Calculated properties

- PbSnSe2 [No. 160]: HSE06@PBE calculated band gap 0.47 eV
- NiZnGeO4 [No. 62]: r2SCAN meta-GGA largest atomic spin magnetic moment 1.690 μB
- ScGaAl2N4 [No. 111]: DFT-LDA m_e* 0.33 m_e
- LiBr [No. 194]: DFT (PBEsol) G_VRH 17.46 GPa, E_Hill 43.71 GPa, energy relative to the rock-salt phase 7.84 meV/atom, ν_H 0.252, v_L (polycrystal) 3.797 km/s; vs observed: LiBr (Fm-3m): Poisson's ratio = 0.256 (298 K, isotropic value quoted from compiled elastic data), longitudinal speed of sound = 3.621 km/s (isotropic speed); LiBr (NaCl structure, Fm-3m): Young's modulus = 37.67 GPa (polycrystal, 298 K, Voigt-Reuss-Hill average of single-crystal constants, from single-crystal elastic constants); LiBr (rock salt, Fm-3m): shear modulus = 14.7 GPa (300 K, Hill average of single-crystal elastic constants, ultrasonic pulse)
- Na2CaSnO4 [No. 12], +0.8% (010) biaxial strain: DFT (PBEsol) longest O–neighbour distance in the first coordination sphere 2.673 angstrom, ε_⊥ (normal to the (010) plane) -0.310 %
- Sc2InAlGaN5 [No. 8], -1.5% (001) biaxial strain: DFT (PBE) directionally averaged hole effective mass (harmonic mean) 0.508 m_e, strain energy per atom 5.998 meV/atom, half-trace of the in-plane stress tensor (compression negative) -5.915 GPa
- ZrPbS [No. 129], under an applied pressure of 1 GPa: r2SCAN meta-GGA (remark: doubtful) density of states at the Fermi energy 0.304 states/eV per atom
- Ca2Ir2O5 [Pbam], on the lattice of Ca2Co2O5: DFT-LDA electronic DOS in a window of about ±0.4 eV centered on the Fermi energy 0.438 states/eV per atom
- ScAlO3 [No. 161], uniaxial strain ε = +2% along [1-100]: r2SCAN meta-GGA directionally averaged hole effective mass (harmonic mean) 1.078 m_e, strain energy per atom 3.633 meV/atom, uniaxial stress σ (positive in tension) 5.883 GPa
- GaAlO3 [No. 155], -1.2% (11-20) biaxial strain: DFT (PBEsol) strain energy per atom 3.916 meV/atom, half-trace of the in-plane stress tensor (compression negative) -5.446 GPa
- NiNbO2F2 [No. 15]: PBE+U largest atomic spin magnetic moment 1.010 μB
- 2H-Si: DFT-LDA calculated band gap 0.36 eV; vs observed: band gap = 1.2 eV (4-layer polytype, optical transmission)
- TiMoN [F222]: r2SCAN meta-GGA (remark: doubtful: the average over energy may be far from the value at the Fermi level itself, and can even change the other way) electronic DOS in a window of about ±0.4 eV centered on the Fermi energy 0.575 states/eV per atom
- GdRu2Ge2 [No. 139]: DFT (PBEsol) electronic DOS in a window of about ±0.2 eV centered on the Fermi energy 0.582 states/eV per atom, largest atomic spin magnetic moment 6.802 μB
- chalcopyrite ZnGeAs2: PBE+D3 (remark: doubtful: the gap is so narrow that the bands may be crossed or inverted) calculated band gap 0.14 eV; vs observed: band gap = 1.15 eV
- B2 MgAg [Pm-3m]: DFT (PBEsol) electronic DOS in a window of about ±0.2 eV centered on the Fermi energy 0.275 states/eV per atom, average Fermi velocity 13.26 10⁵ m/s, melting point 1083 K; vs observed: melting point = 820 °C
- zinc-blende LiCl: SevenNet-l3i5 (machine-learned potential) volume per atom 21.2 Å^3/atom; vs observed: LiCl (Fm-3m): volume = 17.00 Å³/atom (diffraction)
- ScNbNi2 [No. 6], uniaxial strain ε = +1.5% along [001]: MACE-MPA-0 (machine-learned potential) volume per atom 15.4 Å^3/atom
- VCl [Fm-3m]: HSEsol (remark: not the ground state) net magnetization 1.97 μB per atom
- ordered In0.8Ga0.2Sb [No. 160], uniaxial strain ε = -1% along [11-20]: DFT (PBE) strain energy per atom 0.589 meV/atom, uniaxial stress σ (positive in tension) -0.533 GPa
- Na2CdF2Cl2 [No. 123]: DFT-LDA m_e* 0.44 m_e
- BiSb3Te6, sheet, +2% biaxial strain in its plane: HSEsol calculated band gap 0.85 eV
- In4AlGaAs2Sb4 [No. 8], +1% (010) biaxial strain: PET-MAD-S 1.6 (machine-learned potential) volume per atom 31.0 Å^3/atom
- Cd3Zn3SSe5 [P3m1]: HSE06 hybrid DFT calculated direct gap E_g,dir 1.900 eV
- NbW [Cmme]: MACE-MPA-0 (machine-learned potential) volume per atom 17.1 Å^3/atom
- RbZnCoF6 [No. 74]: r2SCAN meta-GGA net magnetization 0.00 μB per atom
- antifluorite Mg2Sn, under an applied pressure of 2 GPa: r2SCAN meta-GGA wavenumber of the lowest-lying optical phonon at the Brillouin zone centre (negative if imaginary) 208.2 cm-1
- IrRhCu6 [No. 187], +2.4% (0001) biaxial strain: DFT (PBEsol) volume per atom 12.4 Å^3/atom
- ordered Mg0.75Zn0.25O [No. 65]: GW (G0W0 from PBE) calculated band gap 5.26 eV
- ordered In0.25Al0.75N [No. 156], +1% (0001) biaxial strain: PET-MAD-S 1.6 (machine-learned potential) volume per atom 11.8 Å^3/atom
- Na2AuP [No. 63], +1% strain along [001], no Poisson relaxation: mBJ calculated direct gap E_g,dir 1.282 eV
- GaTe, isolated sheet, biaxially strained in plane by +1.5%: rev-vdW-DF2 (remark: doubtful) m_e* 0.12 m_e